DFT results

titanium molybdenum carbide Ti3MoC3 (space group No. 63) by phonons alone in r²SCAN, at 300 K -> mean free path of conduction electrons at room temperature with the r2SCAN meta-GGA 6.2 nm
Hf6ON (space group No. 148), temperature: 300, grain: 20 by Boltzmann equation in PBEsol -> average phonon linewidth-to-frequency ratio at room temperature from the Boltzmann transport equation with PBEsol 0.33 %, coherence fraction κ_C/κ_L at room temperature (PBEsol, BTE) 0.37 %
cadmium zinc sulfide Cd3ZnS4 (space group No. 215) by r2SCAN -> V/N 23.8 A^3/atom
Sn (space group Fm-3m) by PBEsol -> enthalpy of formation 0.03 eV/atom; vs expt.: Sn (grey, Fd-3m): formation enthalpy = -2.1 kJ/mol (relative to white Sn)
zirconium tin telluride ZrSnTe4 (space group No. 36) by r2SCAN -> rigidity modulus 13 GPa, Young modulus 31 GPa
praseodymium manganese silicide PrMn2Si2 (space group No. 139) by r2SCAN (remark: 4f moments left out) -> net magnetization 0.00 μB per atom
MnNaAsO4 (space group No. 62) by r²SCAN+U -> V/N 12.8 A^3/atom; vs expt.: volume = 12.76 Å³/atom (diffraction)
ZrTiCo (space group Imma) by PBEsol -> density 7.01 g/cm³, energy above the convex hull of competing phases -18 meV/atom, DOS at E_F 0.87 per eV per atom